Calculations on rhombohedral As2 Ga5 P3 (space group R3m) with PET-MAD-S 1.6 (machine-learned potential) yield an elastic constant C44 of 40.36 GPa, a Poisson's ratio (Hill average) of 0.237, a Vickers hardness (empirical estimate) of 6.895 GPa, a longitudinal speed of sound in a polycrystal of 5.353 km/s, a transverse speed of sound in a polycrystal of 3.141 km/s and an elastic Debye temperature of 374.5 K.
Calculations on MoSi2-type FeAl2 (space group I4/mmm) with PBE yield an elastic constant C44 of 166.9 GPa, a Poisson's ratio (Hill average) of 0.197, a longitudinal speed of sound in a polycrystal of 7.902 km/s, a transverse speed of sound in a polycrystal of 4.855 km/s and an elastic Debye temperature of 682.2 K.
Calculations on hexagonal TaNbC2 (tantalum niobium carbide) (space group P-6) with PET-OMAD-S (machine-learned potential) yield an elastic constant C44 of 126.1 GPa.
Calculations on CdHg2Te3 (space group P3m1) with MACE-MPA-0 (machine-learned potential) yield an elastic constant C44 of 11.42 GPa, a Poisson's ratio (Hill average) of 0.332, a longitudinal speed of sound in a polycrystal of 2.833 km/s, a transverse speed of sound in a polycrystal of 1.419 km/s and an elastic Debye temperature of 142.3 K.
With PET-OMat-S (machine-learned potential), we obtain for trigonal PdMn2 intermetallic (space group P-3m1) (remark: not the ground state) an elastic constant C44 of 50.62 GPa, a Poisson's ratio (Hill average) of 0.191, a longitudinal speed of sound in a polycrystal of 4.382 km/s, a transverse speed of sound in a polycrystal of 2.709 km/s and an elastic Debye temperature of 364.3 K.
Calculations on NbP (space group P-6m2) with PET-OMAD-S (machine-learned potential) yield an elastic constant C44 of 170.4 GPa.
Calculations on 4H diamond (carbon) with Tersoff (force field) yield an elastic constant C44 of 537.9 GPa, a Poisson's ratio (Hill average) of 0.035, a Vickers hardness (empirical estimate) of 86.72 GPa, a longitudinal speed of sound in a polycrystal of 18.40 km/s, a transverse speed of sound in a polycrystal of 12.77 km/s and an elastic Debye temperature of 2319 K. Measurements on C (diamond, Fd-3m) find a Poisson's ratio of 0.07 (298 K), a Knoop hardness of 7000 kgf/mm² (298 K), a longitudinal speed of sound of 18.2 km/s (298 K), a transverse speed of sound of 12300 m/s and a Debye temperature of 1860 K (approximate).
With PBEsol+D4, we obtain for trigonal tellurium an elastic constant C44 of 54.73 GPa, a Poisson's ratio (Hill average) of 0.238, a longitudinal speed of sound in a polycrystal of 3.428 km/s, a transverse speed of sound in a polycrystal of 2.010 km/s and an elastic Debye temperature of 211.5 K. As measured, it has a C44 of 31.8 GPa (single crystal), a Poisson's ratio of 0.33 (hexagonal), a longitudinal speed of sound of 2610 m/s (hexagonal, 293 K), a transverse speed of sound of 1.41 km/s (polycrystal, 98% dense, ultrasonic pulse-echo) and a Debye temperature of 153 K (low-temperature value).
Calculations on B2 AuMg with rVV10 yield an elastic constant C44 of 45.07 GPa, a Poisson's ratio (Hill average) of 0.339, a longitudinal speed of sound in a polycrystal of 3.459 km/s, a transverse speed of sound in a polycrystal of 1.709 km/s and an elastic Debye temperature of 216.7 K.
With PET-OMat-S+D3(BJ) (machine-learned potential), we obtain for tetragonal BaPbZr2O6 (barium lead zirconium oxide) (space group P4/mmm) an elastic constant C44 of 71.94 GPa.
Calculations on ZnGePAs (space group R3m) with PET-OMat-S (machine-learned potential) yield an elastic constant C44 of 29.80 GPa, a Poisson's ratio (Hill average) of 0.328, a longitudinal speed of sound in a polycrystal of 4.454 km/s, a transverse speed of sound in a polycrystal of 2.253 km/s and an elastic Debye temperature of 267.2 K.
Calculations on cubic caesium lead bromide (space group Pm-3m) with r2SCAN yield an elastic constant C44 of 4.86 GPa, a Poisson's ratio (Hill average) of 0.309, a longitudinal speed of sound in a polycrystal of 2.696 km/s, a transverse speed of sound in a polycrystal of 1.417 km/s and an elastic Debye temperature of 136.0 K. Measurements on it find a C44 of 2.45 GPa (at 420 K, by inelastic neutron scattering, on a single crystal).
With LDA, we obtain for rutile tin(IV) oxide (space group P42/mnm) an elastic constant C44 of 93.76 GPa and a Poisson's ratio (Hill average) of 0.307. When SnO2 (P42/mnm) is measured, the C44 is 103.1 GPa (single crystal, 300 K) and the Poisson's ratio is 0.29 (298 K).
With MACE-MPA-0 (machine-learned potential), we obtain for Au2Cu2InBi (space group I4mm) an elastic constant C44 of 18.50 GPa, a Poisson's ratio (Hill average) of 0.385, a longitudinal speed of sound in a polycrystal of 2.908 km/s, a transverse speed of sound in a polycrystal of 1.259 km/s and an elastic Debye temperature of 156.8 K.
With PET-OMat-S+D3(BJ) (machine-learned potential), we obtain for In8TeSSe6 (space group R3m) an elastic constant C44 of 10.31 GPa and a Poisson's ratio (Hill average) of 0.267.
With EAM (force field), we obtain for tetragonal Ta2PtCu intermetallic (space group P4/mmm) (remark: doubtful: it relaxed to a cell whose proportions differ from the given one's by over 8%) an elastic constant C44 of 65.12 GPa and a Poisson's ratio (Hill average) of 0.393.
With PBE+D3(BJ), we obtain for TlIn2P3 (space group P3m1) (remark: doubtful) an elastic constant C44 of 23.47 GPa, a Poisson's ratio (Hill average) of 0.305, a longitudinal speed of sound in a polycrystal of 4.165 km/s, a transverse speed of sound in a polycrystal of 2.205 km/s and an elastic Debye temperature of 246.2 K.
Calculations on Li2AgAl (space group Fm-3m) with RPBE yield an elastic constant C44 of 47.45 GPa and a Poisson's ratio (Hill average) of 0.292.
Calculations on hexagonal NbGaP (niobium gallium phosphide) (space group P-62m) with MACE-MPA-0 (machine-learned potential) yield an elastic constant C44 of 21.72 GPa.
Calculations on rhombohedral TiCrC (titanium chromium carbide) (space group R3m) with MACE-MPA-0 (machine-learned potential) yield an elastic constant C44 of 42.41 GPa, a Poisson's ratio (Hill average) of 0.348, a longitudinal speed of sound in a polycrystal of 6.438 km/s, a transverse speed of sound in a polycrystal of 3.108 km/s and an elastic Debye temperature of 468.2 K.
Calculations on trigonal As2 In3 P1 (space group P3m1) with GFN1-xTB (tight binding) yield an elastic constant C44 of 13.93 GPa, a Poisson's ratio (Hill average) of 0.369, a Vickers hardness (empirical estimate) of 2.500 GPa, a longitudinal speed of sound in a polycrystal of 3.880 km/s, a transverse speed of sound in a polycrystal of 1.770 km/s and an elastic Debye temperature of 196.8 K.
Calculations on trigonal InGaSb2 (indium gallium antimonide) (space group P3m1) with PBEsol (remark: doubtful) yield an elastic constant C44 of 19.80 GPa, a Poisson's ratio (Hill average) of 0.273, a Vickers hardness (empirical estimate) of 3.698 GPa, a longitudinal speed of sound in a polycrystal of 3.736 km/s, a transverse speed of sound in a polycrystal of 2.086 km/s and an elastic Debye temperature of 218.8 K.
Calculations on Cr2Te3 (space group R-3) with PET-OMat-S (machine-learned potential) yield an elastic constant C44 of 32.04 GPa, a Poisson's ratio (Hill average) of 0.190, a longitudinal speed of sound in a polycrystal of 3.297 km/s, a transverse speed of sound in a polycrystal of 2.040 km/s and an elastic Debye temperature of 228.0 K.
With MACE-MPA-0 (machine-learned potential), we obtain for tetragonal CaSrNb2O6 (calcium strontium niobium oxide) (space group P4/mmm) an elastic constant C44 of 41.51 GPa, a Poisson's ratio (Hill average) of 0.333, a longitudinal speed of sound in a polycrystal of 7.318 km/s, a transverse speed of sound in a polycrystal of 3.662 km/s and an elastic Debye temperature of 515.4 K.